Calculated properties

Within r²SCAN+rVV10, MgSr2TeO6 (I4/m) is found to have a net magnetic moment μ of 0.0 Bohr magnetons per atom.
Within DFT-PBEsol, Ga7Cu8YO16 (C2/m) is found to have a modulus of rigidity (G) of 56 GPa and a Young's modulus of elasticity of 150 GPa.
Within DFT-r2SCAN, Mg2GeSiN4 (I-4) is found to have a formation energy from the elements of -1.0 eV atom⁻¹.
C40 tungsten disilicide (ISPIN = 1) was studied in r²SCAN+rVV10, where its formation energy from the elements equals -0.3 eV atom⁻¹. As measured, WSi2 (I4/mmm) has a formation enthalpy of -91.8 kJ/mol, or -0.317 eV/atom.
Ti3O13P3 (P2_1/m) was studied in DFT-r2SCAN, where its calculated band gap equals 0.2 eV.
Within r²SCAN+rVV10, BiPbTl3(100) (C2/m) is found to have a specific surface energy of 0.4 J m-2.
Within r²SCANh, Zn8Ca7SrO16 (Cm) is found to have an average volume per atom of 12 Å³ per atom.
Within r²SCAN+U, La2FeO5 (Pnma) (remark: the magnetic order is undecided) is found to have a largest atomic magnetic moment of 3.24 μB, a net magnetization of 0.38 T, a modulus of the electron spin polarization P(EF) of 100 % and a FM stabilisation energy against the most favourable competing order of 1 meV per magnetic atom.
L12 Ni3Ge (compare: elements) was studied in DFT (LDA), where its volume V calculated within the local density approximation (LDA) equals 10.62 Å³ per atom and its formation energy in the local density approximation equals -0.356 eV atom⁻¹. In the lab, it shows a formation enthalpy of -117 kJ/mol.
Cu3Pt (Pm-3m) was studied in DFT-r2SCAN, where its average volume per atom equals 13 Å³ per atom.
Within r²SCAN+rVV10, CuYBaTe3 (Cmcm) (remark: another defect is cheaper) is found to have a formation energy of the most stable exchange antisite pair of 2.08 eV.
IrMgB(10-10) (P6_222) was studied in DFT-r2SCAN, where its r2SCAN Ead(CO) equals -2.261 eV.
Within DFT-r2SCAN, Pd4Pr3Ge4 (Immm) is found to have a formation energy from the elements of -0.9 eV atom⁻¹.
InSe3 (P1) was studied in DD-r²SCANH with spin-orbit coupling, where its Eg^dir − Eg (DD-r2SCANH) equals 0.09 eV.
CaPd2Cu3 (P6/mmm) was studied in DFT-r2SCAN, where its modulus of rigidity (G) equals 50 GPa and its Young's modulus of elasticity equals 131 GPa.
Within HSEsol, Tl24Mg3CdCl32 (Pm-3m) is found to have a calculated electronic band gap Eg with SOC included of 2.99 eV, a mass density of 5.23 g/cm3 and an E_hull (compound itself excluded from the hull) of 13 meV atom⁻¹.
PtMn3 (P6_3/mmc) was studied in DFT-r2SCAN, where its mass density equals 10.27 g/cm3, its E_hull (compound itself excluded from the hull) equals 24 meV atom⁻¹, its E_coh per atom equals 4.30 eV atom⁻¹ and its electronic DOS g(EF) equals 0.48 per eV per atom.
Ga4NiCa (Cmcm) was studied in DFT-r2SCAN, where its bulk modulus B0 equals 77 GPa.
InAu2Mg7 (I4/mmm) was studied in DFT-r2SCAN, where its modulus of rigidity (G) equals 28 GPa and its Young's modulus of elasticity equals 72 GPa.
Within DFT-r2SCAN, zinc telluride (F-43m) is found to have an average volume per atom of 29 Å³ per atom. In the lab, it shows a volume of 28.22 Å³/atom (diffraction).
In3AgBa (I4mm) was studied in DFT-r2SCAN, where its bulk modulus B0 equals 46 GPa.
Within DFT-r2SCAN, In5Ni3Er2 (Cmc2_1) is found to have a bulk modulus B0 of 93 GPa.
Within DFT-r2SCAN, ZnBe2Rh2 (P4/mbm) is found to have an average volume per atom of 11 Å³ per atom.
Within DFT-r2SCAN, CoAsP(100) (P2_1/c) is found to have a ΔE_H* (r2SCAN) of -0.23 eV, a r2SCAN Ead(NH2) of 0.14 eV and an atomic hydrogen adsorption energy minus NH2 adsorption energy from the r²SCAN meta-GGA of -0.38 eV.
Within DFT-r2SCAN, Sn3Nb4 (I4/mmm) is found to have an average energy of a set of vacancies of 1.95 eV.
Within DFT-r2SCAN, Mn5GeSi2 (Amm2) is found to have an average energy of a set of vacancies of 1.42 eV.
RuNdSr2O6 (C2/m) was studied in r²SCAN+rVV10, where its average volume per atom equals 14 Å³ per atom.
The (113) surface of Ba2YInTe5 (Cmc21) was studied in r²SCAN+rVV10 (remark: may be polar), where its specific surface energy equals 0.5 J m-2.
α-scandium was studied in DFT-r2SCAN, where its bulk modulus B0 equals 57 GPa. Measurements on it find a bulk modulus of 56 GPa (polycrystal, 298 K).
IrMo2B2 (Pnnm) was studied in revTPSS, where its mass density equals 12.17 g/cm3 and its electronic DOS g(EF) equals 0.49 per eV per atom.
Sm2SeS2 (Immm) was studied in r²SCAN+rVV10, where its mass density equals 5.03 g/cm3 and its E_hull (compound itself excluded from the hull) equals 63 meV atom⁻¹.
SF48Se7(2-1-13) (R-3) was studied in r²SCAN+rVV10, where its specific surface energy equals 0.1 J m-2.